First-principles data

Calculations on ordered Ba0.5Sr0.5Hf0.5Ti0.5O3 (F-43m) (+2.4% biaxial strain in the (110) plane) with PBE yield a volume of 14.0 Å³/atom.
Calculations on Co2SrO3 (Cmmm) (spins alternating (001) planes) with PBE yield a net spin moment of 0.00 Bohr magnetons per atom.
With PBE, we obtain for KTlBr2 (P-3m1) a lowest optical-branch frequency at the BZ center (negative for an imaginary mode) of 32.39 cm-1 and an orientationally averaged electronic relative permittivity εr,∞ of 3.355.
Calculations on Ru (Fm-3m) with PBEsol yield a volume of 13.4 Å³/atom. As measured, Ru (P63/mmc) has a volume of 13.55 Å³/atom (diffraction).
With PBEsol, we obtain for Zr2Te3 (R-3) (+1% uniaxial strain along [0001]) a mean transverse strain ε_trans of -0.336 %.
With PET-MAD-S 1.6 (machine-learned potential), we obtain for a nanosheet of BiSbS3 (+0.8% biaxial strain in its plane) a strain energy of 0.553 meV per atom and an average in-plane stress (tensile positive) of 0.387 N/m.
Calculations on hcp Ta (P63/mmc) with PBEsol (remark: without LO-TO splitting) yield a highest phonon wavenumber at q = 0 (without LO–TO splitting) of 192 cm-1.
Calculations on Sb2STe2 (R3m) (-0.5% biaxial strain in the (0001) plane) with HSE06@PBE yield a theoretical direct band gap of 0.690 eV.
Calculations on ordered Al0.75In0.25 (I4/mmm) (+2% biaxial strain in the (001) plane) with LDA (remark: doubtful: the k-mesh, or the interpolation on it, may be too coarse; without LO-TO splitting) yield a highest phonon wavenumber at q = 0 (without LO–TO splitting) of 249 cm-1.
With PET-OMAD-S+D3(BJ) (machine-learned potential), we obtain for Cu2O (Pn-3m) (+1.5% biaxial strain in the (001) plane) a lowest optical-branch frequency at the BZ center (negative for an imaginary mode) of 24.97 cm-1.
Calculations on monoclinic NaOH (P21/m) (-2% biaxial strain in the (001) plane) with PBE yield a volume of 10.8 Å³/atom. Experimentally, unstrained NaOH (P21/m) has a volume of 10.98 Å³/atom (diffraction).
With GW (G₀W₀@PBE), we obtain for ordered InSe0.5S0.5 (P-6m2) a theoretical E_gap of 1.03 eV.
With r2SCAN+D3(BJ), we obtain for Mo3VS6Se2 (Pm) an E_f of -0.97 eV/atom.
With PBE, we obtain for B2 RuSi a D(E) averaged from about 0.2 eV below to about 0.2 eV above EF of 0.119 states/eV per atom, a polycrystalline shear modulus in the Voigt-Reuss-Hill approximation of 108.3 GPa, an E_Hill of 284.7 GPa, a single-crystal elastic constant C11 of 499.9 GPa, a single-crystal elastic constant C12 of 132.6 GPa and a single-crystal elastic constant C44 of 74.96 GPa.
With PBEsol, we obtain for Ti3Co3Ge2Si (P-62m) (-4.5% biaxial strain in the (0001) plane) a theoretical E_gap of 0.00 eV.
Calculations on a sheet of NbWS2Se2 (+1.6% biaxial strain in its plane) with revPBE yield a theoretical E_gap of 0.00 eV.